Calculated properties

When Ag3AuS2 (space group R32, No. 155) is calculated with r2SCAN, the mean atomic volume is 23.8 Å³/atom. As measured, Ag3AuS2 (P4132) has a volume of 19.13 Å³/atom (diffraction).
We ran r2SCAN on hcp Ir (space group P63/mmc) (+2.4% biaxial strain in the (11-20) plane) and found that its mean atomic volume is 14.7 Å³/atom. In experiments on unstrained Ir (Fm-3m), the volume is 14.15 Å³/atom (diffraction).
We ran PBEsol on Ba3Ti2S6 (space group I4/mmm) and found that its mean atomic volume is 24.6 Å³/atom.
When Sc3GaO6 (space group P-3m1, No. 164) is calculated with r2SCAN, the mean atomic volume is 11.9 Å³/atom.
We ran PET-OMat-S (machine-learned potential) on NaRuF6 (space group R-3) (+0.5% biaxial strain in the (0001) plane) (remark: doubtful: it relaxed to a cell whose proportions differ from the given one's by over 8%) and found that its mean atomic volume is 17.2 Å³/atom.
When Ta3Cr (space group P4/mmm, No. 123) is calculated with SevenNet-l3i5 (machine-learned potential), the mean atomic volume is 16.8 Å³/atom.
We ran r2SCAN on W2Ru3Pt3 (space group P-6m2, No. 187) and found that its mean atomic volume is 14.6 Å³/atom.
When AlN (space group Fm-3m) is calculated with SCAN+rVV10, the mean atomic volume is 8.1 Å³/atom. As measured, AlN (P63mc) has a volume of 10.43 Å³/atom (diffraction).